Q: What does DFT (LDA) give for Sc2AgSi2 in P4/mbm?
A: The volume per atom is 16.9 Å^3/atom.

Q: What does rVV10 give for ScBiSb$_{2}$Se$_{2}$Te$_{4}$ in Pm (under biaxial strain of +1% in the (010) plane)?
A: The volume per atom is 32.4 Å^3/atom.

Task: estimate the PET-OMat-S (machine-learned potential) result for ordered Mg$_{0.5}$Zn$_{0.5}$O in P4/mmm (P = 5 GPa).
Answer: volume per atom 9.6 Å^3/atom

Q: What does AM05 give for AgBiOTe in P4/nmm?
A: The volume per atom is 20.6 Å^3/atom.

Q: What does DFT-PBEsol give for Ga$_{5}$P$_{2}$AsBi$_{2}$ in C2?
A: The volume per atom is 24.6 Å^3/atom.

Q: What does DFT (r2SCAN) give for Hf3Co in P4/mmm?
A: The volume per atom is 18.6 Å^3/atom.

Q: What does OFR2 give for Zr3SiSe in Cmcm?
A: The volume per atom is 20.4 Å^3/atom.

Task: estimate the BEEF-vdW result for LuRhAu2 in P4/mmm.
Answer: volume per atom 18.4 Å^3/atom

Task: estimate the PET-MAD-S 1.6+D3(BJ) (machine-learned potential) result for Al$_{5}$C$_{3}$N in P6$_{3}$mc (under biaxial strain of +1% in the (0001) plane).
Answer: volume per atom 11.4 Å^3/atom
Experimentally, unstrained Al5C3N (P63mc) has a volume of 11.22 Å³/atom (diffraction).

Q: What does SCAN+rVV10 give for GePb$_{5}$C$_{2}$ in Pmm2?
A: The volume per atom is 25.5 Å^3/atom.

Task: estimate the HSEsol result for PdSb$_{2}$ in Fm$\bar{3}$m.
Answer: volume per atom 23.0 Å^3/atom
Experiment gives PdSb2 (Pa-3) a volume of 22.51 Å³/atom (diffraction).

Task: estimate the vdW-DF3-opt1 result for Nb4CuAg in P4mm.
Answer: volume per atom 16.6 Å^3/atom

Q: What does PET-OMat-S (machine-learned potential) give for cubic Zr$_{3}$N$_{4}$ (under biaxial strain of +2% in the (001) plane)?
A: The volume per atom is 11.5 Å^3/atom.
Experimentally, unstrained Zr3N4 (I-43d) has a volume of 10.94 Å³/atom (diffraction).

Task: estimate the SevenNet-l3i5 (machine-learned potential) result for Mg$_{4}$TaNbN$_{6}$ in Cm (P = 2.5 GPa).
Answer: volume per atom 12.3 Å^3/atom

Task: estimate the PET-OMAD-S (machine-learned potential) result for rock-salt AgCl in Fm$\bar{3}$m.
Answer: volume per atom 20.2 Å^3/atom
When it is measured, the volume is 21.33 Å³/atom (diffraction).

Task: estimate the rMS-RPBEl result for ordered Ga$_{0.5}$Al$_{0.5}$N in P4/mmm (under biaxial strain of -1% in the (100) plane).
Answer: volume per atom 8.9 Å^3/atom

Task: estimate the DFT-PBEsol result for Ga$_{3}$AlAs$_{2}$Sb$_{2}$ in P3m1.
Answer: volume per atom 25.6 Å^3/atom

Q: What does DFT-PBEsol give for ordered AlAs$_{0.5}$Sb$_{0.5}$ in P$\bar{4}$m2?
A: The volume per atom is 26.0 Å^3/atom.

Q: What does DFT-PBEsol give for GaAl$_{2}$N$_{2}$As in Cm?
A: The volume per atom is 13.9 Å^3/atom.

Q: What does BEEF-vdW give for MgCdSSe in Pmm2 (under biaxial strain of +0.8% in the (010) plane)?
A: The volume per atom is 27.0 Å^3/atom.

Q: What does r2SCAN+D3(BJ)-ATM give for ordered Ga$_{0.75}$Al$_{0.25}$N in R3m?
A: The volume per atom is 11.1 Å^3/atom.

Task: estimate the r2SCAN+D3(BJ) result for ZnY$_{2}$ScN in P4/mmm.
Answer: volume per atom 19.8 Å^3/atom

Task: estimate the SevenNet-l3i5 (machine-learned potential) result for PbO in Fm$\bar{3}$m.
Answer: volume per atom 18.2 Å^3/atom
Experiment gives PbO (P4/nmm) a volume of 19.64 Å³/atom (diffraction).

Task: estimate the hybrid DFT (HSE06) result for Mg4Au4AlGa3 in P-43m.
Answer: volume per atom 20.1 Å^3/atom

Q: What does OFR2 give for Mg$_{2}$HfO$_{4}$ in C2/m?
A: The volume per atom is 12.6 Å^3/atom.

Task: estimate the DFT (LDA) result for AlGa$_{2}$PO$_{7}$ in Cm.
Answer: volume per atom 10.6 Å^3/atom

Q: What does hybrid DFT (HSE06) give for Ag2HgSiSe3Te in Cm?
A: The volume per atom is 27.4 Å^3/atom.

Task: estimate the DFT (r2SCAN) result for Hg$_{2}$Zn$_{4}$Se$_{3}$Te$_{3}$ in P3m1.
Answer: volume per atom 27.8 Å^3/atom

Task: estimate the hybrid DFT (HSE06) result for Ca$_{2}$MnTeO$_{6}$ in Fm$\bar{3}$m (remark: not the ground state).
Answer: volume per atom 12.5 Å^3/atom

Q: What does PET-OMat-S (machine-learned potential) give for ScPdCu in Cmcm?
A: The volume per atom is 16.6 Å^3/atom.

Task: estimate the hybrid DFT (HSE06) result for Nb$_{8}$Ir in I4/mmm.
Answer: volume per atom 17.3 Å^3/atom

Q: What does DFT (r2SCAN) give for RuSn$_{2}$ in I4/mcm (under biaxial strain of +0.8% in the (100) plane)?
A: The volume per atom is 19.8 Å^3/atom.
When unstrained RuSn2 (I4/mcm) is measured, the volume is 19.37 Å³/atom (diffraction).